Calculated properties

We ran r²SCAN on aluminum incorporated on the germanium sublattice in Heusler MnCo<sub>2</sub>Ge (1 in 8) and found that its D(E) averaged from about 0.4 eV below to about 0.4 eV above E<sub>F</sub> is 0.412 states/eV per atom, its spin polarisation in the vicinity of the Fermi level is 52.94 %, its total magnetic moment per cell is 39.26 μ_B and its largest local magnetic moment (spin contribution) is 3.216 μ_B.
When Hf5Te4 (I4/m) is calculated with HSE06, the D(E) averaged from about 0.4 eV below to about 0.4 eV above E<sub>F</sub> is 0.434 states/eV per atom.
We ran PBEsol+D3(BJ) on the (11-20) AuBa2N surface (R3m) (6.0 Å slab) (remark: doubtful: it includes the strain energy of another functional's geometry) and found that its surface energy per unit area is 0.9 J/m².
We ran HSE06 on monoclinic Cd<sub>5</sub>ZnO<sub>6</sub> (No. 12) and found that its calculated largest spacing between adjacent energy levels near the Fermi level is 1.048 eV and its calculated E<sub>LUMO</sub> − E<sub>HOMO</sub> is 1.048 eV. Experiment gives Cd5ZnO6 (alloy, Fm-3m) an optical gap of 2.88 eV (film, optical absorption).
We ran PBEsol+DMFT on indium incorporated on the tin sublattice in tetragonal VPd<sub>9</sub>Sn<sub>2</sub> (No. 123) (1 in 4) and found that its max. long-lived d moment (PM state) is 1.466 μ_B and its largest instantaneous d-shell moment m<sub>inst</sub> is 2.317 μ_B.
We ran HSE06 on a (001) slab of orthorhombic LaZrCu (No. 63) (9.9 Å film) and found that its D(E) averaged from about 0.2 eV below to about 0.2 eV above E<sub>F</sub> is 0.835 states/eV per atom.
When trigonal Al<sub>4</sub>P<sub>2</sub>AsSb (No. 156) is calculated with MACE-MPA-0 (machine-learned potential), the Hill-averaged shear modulus G<sub>H</sub> is 34.37 GPa, the isotropic Young's modulus in the Voigt–Reuss–Hill (VRH) scheme is 89.90 GPa, the C<sub>11</sub> is 121.7 GPa, the C<sub>12</sub> is 56.95 GPa, the C<sub>13</sub> is 50.20 GPa and the C<sub>33</sub> is 144.8 GPa.
When the (11-20) surface of SrCoGe2 (R-3m) (4.0 Å film) is calculated with HSE06, the calculated bandgap energy is 0.0 eV.
We ran r2SCAN-L on a neutral carbon self-interstitial in rhombohedral Hf<sub>6</sub>TiC<sub>7</sub> (No. 166) (42-atom cell) and found that its D(E) averaged from about 0.4 eV below to about 0.4 eV above E<sub>F</sub> is 0.162 states/eV per atom.
When rhombohedral potassium calcium bromide (No. 148) is calculated with HSE06, the formation enthalpy is -2.2 eV/atom.
When a (0001) slab of rhombohedral Ca<sub>2</sub>Pd<sub>6</sub>Si (No. 166) (5.0 Å film) is calculated with r²SCAN, the surface energy per unit area is 1.1 J/m².
When a neutral Pt vacancy in MnPt2Cu5 (Pbam) (32-atom cell) is calculated with r²SCAN, the D(E) averaged from about 0.4 eV below to about 0.4 eV above E<sub>F</sub> is 0.303 states/eV per atom, the total magnetic moment per cell is 0.056 μ_B and the largest local magnetic moment (spin contribution) is 4.122 μ_B.
We ran r²SCAN on AlGa3S4Se2 (Cm) and found that its Hill-averaged shear modulus G<sub>H</sub> is 22.38 GPa, its isotropic Young's modulus in the Voigt–Reuss–Hill (VRH) scheme is 54.51 GPa, its formation energy referenced to the I41md phases of Ga<sub>2</sub>S<sub>2</sub>Se and Al<sub>2</sub>S<sub>2</sub>Se is 1.409 meV atom⁻¹, its Hill-averaged Poisson ratio is 0.218, its polycrystalline longitudinal sound velocity is 4.209 km s⁻¹ and its polycrystalline transverse sound velocity is 2.529 km s⁻¹.
When cubic Fe<sub>11</sub>Si<sub>5</sub> (No. 221) is calculated with mBEEF, the D(E) averaged from about 0.4 eV below to about 0.4 eV above E<sub>F</sub> is 0.572 states/eV per atom, the spin polarisation in the vicinity of the Fermi level is 57.40 % and the largest local magnetic moment (spin contribution) is 2.852 μ_B.
We ran WC on a (110) slab of cubic SiN<sub>2</sub> (No. 205) (4.7 Å film) and found that its ionization energy is 5.1 eV.
When monoclinic ZrTi<sub>2</sub>InB (No. 10) is calculated with LDA, the D(E) averaged from about 0.4 eV below to about 0.4 eV above E<sub>F</sub> is 0.715 states/eV per atom.
When magnesium incorporated on the bismuth sublattice in rhombohedral BiInNi<sub>2</sub>O<sub>6</sub> (No. 146) (1 in 4) is calculated with GGA-PBEsol, the D(E) averaged from about 0.4 eV below to about 0.4 eV above E<sub>F</sub> is 0.400 states/eV per atom, the spin polarisation in the vicinity of the Fermi level is 0.67 %, the total magnetic moment per cell is 5.018 μ_B and the largest local magnetic moment (spin contribution) is 0.548 μ_B.
When tetragonal Mg<sub>2</sub>Y<sub>3</sub>Sc (No. 123) is calculated with HSE06, the calculated bandgap energy is 0.0 eV.
When rhodium incorporated on the germanium sublattice (4-fold site) in cubic spinel trigermanium tetranitride (1 in 12) is calculated with HSE06 (remark: doubtful: the run may have ended in a false, metastable or unconverged electronic or spin state), the calculated E<sub>LUMO</sub> − E<sub>HOMO</sub> is 0.000 eV.
When a neutral niobium-on-molybdenum antisite (site 1 of 5) in monoclinic Nb<sub>3</sub>Mo<sub>5</sub>CN<sub>7</sub> (No. 6) (32-atom cell) is calculated with GGA-PBEsol, the D(E) averaged from about 0.4 eV below to about 0.4 eV above E<sub>F</sub> is 0.291 states/eV per atom.
We ran HISS on In2Ga2Se5Te (Cm) and found that its calculated bandgap energy is 1.2 eV.
We ran r²SCAN on boron incorporated on the germanium sublattice in thortveitite-type indium digermanate (No. 12) (1 in 6) and found that its calculated E<sub>LUMO</sub> − E<sub>HOMO</sub> is 1.011 eV.
We ran BEEF-vdW on monoclinic Y<sub>6</sub>Ge<sub>2</sub>BiTe<sub>3</sub> (No. 12) and found that its D(E) averaged from about 0.4 eV below to about 0.4 eV above E<sub>F</sub> is 0.256 states/eV per atom.
We ran TM on a (001) slab of orthorhombic YbPtGe (No. 62) (11.2 Å film) and found that its D(E) averaged from about 0.2 eV below to about 0.2 eV above E<sub>F</sub> is 0.510 states/eV per atom.